We ran N12-SX on Ca2SrN2 (P-3m1) and found that its calculated smallest direct gap is 2.855 eV.

We ran DD-RSH-CAM on TlKI2 (R3m) (+3% axial strain in the [11-20] direction) and found that its calculated smallest direct gap is 4.525 eV.

We ran HSE06 on SrLa2SnO6 (R-3) (-1.5% uniaxial strain along [11-20]) and found that its calculated smallest direct gap is 5.909 eV.

We ran HSE06 on Mg3BN3 (P63/mmc) (+3% uniaxial strain along [1-100]) and found that its calculated smallest direct gap is 2.279 eV.

We ran GLLB-SC on perovskite KMgF3 (Pm-3m) (+2.25% shear strain between [001] and [110]) and found that its calculated smallest direct gap is 13.30 eV.

We ran rSCAN on Rb4ClBr3 (Pm-3m) (-1.2% uniaxial strain along [110]) and found that its calculated smallest direct gap is 4.885 eV.

We ran PBE0-1/3 on ordered In0.5Ga0.5N (R3m) (at 8 GPa) and found that its calculated smallest direct gap is 2.764 eV. Experiment gives In0.5Ga0.5N (alloy, wurtzite, P63mc) a band gap of 1.75 eV (film, 295 K, optical absorption).

When Au3NbSe4 (P-43m) is calculated with PBEsol, the calculated smallest direct gap is 0.871 eV.

When hexagonal cadmium selenide (-1% equibiaxial strain in (10-10)) is calculated with HSE06, the calculated smallest direct gap is 1.575 eV. In experiments on unstrained CdSe (wurtzite, P63mc), the band gap is 1.73 eV.

We ran r2SCANh on Hg3MgS2Te2 (Amm2) and found that its calculated smallest direct gap is 0.582 eV.

When Al2In2As3Sb (Cm) is calculated with r2SCAN+SOC, the calculated smallest direct gap is 0.661 eV.

We ran r2SCAN0 on AlIn2N3 (P-3m1) (-2.4% equibiaxial strain in (0001)) and found that its calculated smallest direct gap is 3.513 eV.

When Li3NaB2F10 (C2/m) is calculated with r²SCAN, the calculated smallest direct gap is 8.360 eV.

When AlGeP (R3m) is calculated with RS-DDH, the calculated smallest direct gap is 1.611 eV.

When HgBe3S3Se (R3m) is calculated with HSE06, the calculated smallest direct gap is 1.128 eV.

When ordered HgS0.5Se0.5 (P-4m2) is calculated with HSE12, the calculated smallest direct gap is 0.307 eV.

When ScGa2Al2N5 (R3m) (+0.5% biaxial strain in the (0001) plane) is calculated with r²SCAN, the calculated smallest direct gap is 3.016 eV.

We ran GW (G0W0 from r2SCAN) on Pb5CdS6 (C2/m) and found that its calculated smallest direct gap is 1.373 eV.

We ran PBE0 on BeCs2O2 (I4/mmm) and found that its calculated smallest direct gap is 4.974 eV.

When MgCd5S2Te4 (P3m1) (at 6 GPa) is calculated with revM06, the calculated smallest direct gap is 2.517 eV.

When Cu2Mg2Ba3As4 (P-3m1) is calculated with evGW@r2SCAN, the calculated smallest direct gap is 1.159 eV.

When Al2BP3 (P3m1) (+3% uniaxial strain along [0001]) is calculated with evGW0@r2SCAN, the calculated smallest direct gap is 2.426 eV.

We ran HISS on GaAgCl3Br (P1) (+2% [100] uniaxial strain, lateral dimensions fixed) and found that its calculated smallest direct gap is 5.490 eV.

When Tl2CdSnTe4 (I-42m) is calculated with r²SCAN (remark: doubtful: the gap is so narrow that the bands may be crossed or inverted), the calculated smallest direct gap is 0.194 eV.

When TiPbF6 (Fm-3m) (keeping the CaTiF6 lattice) is calculated with vdW-DF-cx, the calculated smallest direct gap is 3.188 eV.

When GaIn5Sb6 (P31m) is calculated with HSE06, the calculated smallest direct gap is 0.271 eV.

When Sn2RbCsO3 (R-3m) is calculated with HISS, the calculated smallest direct gap is 1.988 eV.

We ran HSE06 on zinc-blende aluminum phosphide (-0.8% equibiaxial strain in (111)) and found that its calculated smallest direct gap is 4.249 eV. In experiments on unstrained AlP (zincblende, F-43m), the smallest direct gap is 3.63 eV (at zone centre, extrapolated to 0 K).

We ran LDA on wurtzite beryllium sulfide (+0.75% equibiaxial strain in (11-20)) and found that its calculated smallest direct gap is 5.025 eV.

We ran LDA on ZrSSe (P3m1) and found that its calculated smallest direct gap is 1.106 eV.

We ran PBEsol on AlScYN3 (P3m1) (+0.8% axial strain in the [1-100] direction) and found that its calculated smallest direct gap is 1.404 eV.

When Al4BAs5 (R3m) is calculated with DD-PBE0, the calculated smallest direct gap is 0.978 eV.